VF3 (R-3c): theory against experiment

Formation energy: lab: -319 kcal/mol, or -3.46 eV/atom (formation enthalpy, 298 K) | calculated: r²SCAN+rVV10 -3.305 eV/atom; HSE06+D3 -3.271 eV/atom; PBEsol -2.868 eV/atom; r²SCAN -3.283 eV/atom; r²SCAN+U+rVV10 -3.189 eV/atom; PBE -2.874 eV/atom; HSE06 -3.38 eV/atom; r²SCAN+U -3.193 eV/atom
Volume: lab: 12.95 Å³/atom (diffraction) | calculated: PBE 13.56 Å³/atom; PBEsol 12.56 Å³/atom; r²SCAN+rVV10 11.94 Å³/atom; LDA 11.01 Å³/atom; r²SCAN+U 12.57 Å³/atom; CHGNet 0.3.0 (machine-learned potential) 13.68 Å³/atom; PET-OMat-S (machine-learned potential) 14.14 Å³/atom; r²SCAN+U+rVV10 11.91 Å³/atom; r²SCAN 12.53 Å³/atom; HSE06 13.48 Å³/atom; SevenNet-l3i5 (machine-learned potential) 13.83 Å³/atom; HSE06+D3 12.39 Å³/atom
Density: lab: 3.363 g/cm³ (292 K); 3.36 g/cm³ (293 K, pyknometry); 3.3628 g/cm³ (powder, 292 K, printed as specific gravity) | calculated: PBEsol 3.567 g/cm³; r²SCAN 3.58 g/cm³; r²SCAN+U 3.56 g/cm³; HSE06+D3 3.62 g/cm³; r²SCAN+U+rVV10 3.76 g/cm³; PBE 3.3 g/cm³; HSE06 3.32 g/cm³; r²SCAN+rVV10 3.74 g/cm³
Lattice constant c: lab: 13.4 Å (VF3 type); 13.438 Å (diffraction) | calculated: PBE 13.52 Å; r²SCAN 13.53 Å; PBEsol 13.41 Å
Cohesive energy: lab: 5.09 eV per atom (heats of formation) | calculated: r²SCAN 5.11 eV/atom; r²SCAN+rVV10 5.2 eV/atom; PBE 5.09 eV/atom
Lattice constant a: lab: 5.17 Å (VF3 type); 5.168 Å (diffraction) | calculated: PBE 5.264 Å; r²SCAN 5.011 Å; PBEsol 5.096 Å